Mg2Li7 (space group P-3m1); r²SCAN; volume 20.6 Å³/atom
Li2TeO4 (space group P21/c); r2SCAN+rVV10; volume 10.6 Å³/atom; vs experiment: Li2TeO4 (P4122): volume 10.82 Å³/atom (diffraction)
MnPbLi4O6 (space group C2/c); r2SCAN+U; volume 9.7 Å³/atom
Ba3Sn2 (space group P43212); r²SCAN; volume 40.2 Å³/atom
Sc4Ba3O9 (space group R-3); r²SCAN; volume 14.4 Å³/atom
SnBa3N (space group P21/c); r2SCANh; volume 33.8 Å³/atom
SbS (space group C2/m); optB86b-vdW; volume 26.2 Å³/atom
AlMgAsSe (space group R3m); r²SCAN; volume 24.5 Å³/atom
CoFeMg (space group Imma); r²SCAN; volume 13.9 Å³/atom
MnVP4O14 (space group P1); r2SCAN+U; volume 12.7 Å³/atom
Pt3Ba4O9 (space group P1); r²SCAN; volume 15.9 Å³/atom
Tm4Mn4Sn7 (space group I4/mmm); r²SCAN; volume 22.1 Å³/atom; vs experiment: volume 21.54 Å³/atom (diffraction)